RS-DDH predicts that C14H14N4O6 (P-1) (-1.2% uniaxial strain along [010]) has a computed lowest direct bandgap of 5.232 eV. TASK predicts that vacancy-ordered double perovskite cesium tellurium bromide (Fm-3m, No. 225) has a computed lowest direct bandgap of 3.001 eV. hybrid DFT (HSE06) predicts that Zn2CdSTe2 (C222, No. 21) (+2% (001) biaxial strain) has a computed lowest direct bandgap of 0.840 eV, an E(ε) − E(0) of 5.067 meV/atom and a direction-averaged in-plane stress σ_ip (positive for tension) of 1.591 GPa. hybrid DFT (HSE06) predicts that ordered Mg0.6Hg0.4S0.2Te0.8 (R3m, No. 160) has a computed lowest direct bandgap of 1.200 eV. SOGGA11-X gives boron antimonide (BSb) (P4_2/mnm, No. 136) a computed lowest direct bandgap of 2.987 eV. hybrid DFT (HSE06) gives monoclinic Cu2GeS3 (Cc) (-3% biaxial strain in the (100) plane) a computed lowest direct bandgap of 1.623 eV. Experiment gives unstrained Cu2GeS3 (Cc) a band gap of 1.59 eV (exciton photoluminescence). DFT (LDA) gives xenon (Xe) (Fm-3m, No. 225) a computed lowest direct bandgap of 5.805 eV. Measurements on Xe (solid, Fm-3m) find a band gap of 9.33 eV. revM11 predicts that SnZnSSe (P6_3mc, No. 186) has a computed lowest direct bandgap of 5.380 eV. hybrid DFT (HSE06) predicts that Pb3CdSe2Te2 (R3m, No. 160) has a computed lowest direct bandgap of 1.122 eV. hybrid DFT (HSE06) gives NbBiSr2O6 (C2/m, No. 12) a computed lowest direct bandgap of 3.122 eV. HISS predicts that C6H10Cl4N4Pt (P-1) has a computed lowest direct bandgap of 4.859 eV. r²SCAN0 predicts that MgNa2H4 (I4/mmm, No. 139) has a computed lowest direct bandgap of 6.163 eV. LAK gives Pb2CdZnSe4 (Pm) (at 0.5 GPa) a computed lowest direct bandgap of 2.162 eV. DD-PBE0 predicts that yttrium scandate (YScO3) (Pnma, No. 62) (+1.5% [100] uniaxial strain, lateral dimensions fixed) has a computed lowest direct bandgap of 6.559 eV and a median of the optical transition energies of 10.46 eV. B3LYP gives BiAs2GaSe2Te4 (Pm, No. 6) (remark: doubtful) a computed lowest direct bandgap of 0.694 eV. rev-vdW-DF2 predicts that MgGe2I6 (C2/m, No. 12) has a computed lowest direct bandgap of 2.322 eV. GW (G0W0@HSE06) predicts that ordered Hf0.5Ti0.5S1.5Se0.5 (Cm, No. 8) has a computed lowest direct bandgap of 1.209 eV. sX-LDA gives ZnPbMgSe3 (P3m1, No. 156) a computed lowest direct bandgap of 1.365 eV. PBE0 predicts that Zn2MgCl6 (C2/m, No. 12) (-2.25% (001) biaxial strain) has a computed lowest direct bandgap of 6.826 eV. r²SCANh gives In2AgAsSe2 (I-4m2, No. 119) a computed lowest direct bandgap of 0.591 eV. HSE12 predicts that BiInKCs (R3m, No. 160) has a computed lowest direct bandgap of 1.048 eV and a hole effective mass (harmonic mean over directions) of 0.563 m_0. DD-r²SCANH gives AuNa3Te2 (I4_132, No. 214) a computed lowest direct bandgap of 3.590 eV. AM05 predicts that ordered ZnS0.625Se0.25Te0.125 (P3m1, No. 156) has a computed lowest direct bandgap of 0.208 eV. SCAN+rVV10 predicts that PtSnHfSe6 (P3m1, No. 156) has a computed lowest direct bandgap of 1.225 eV.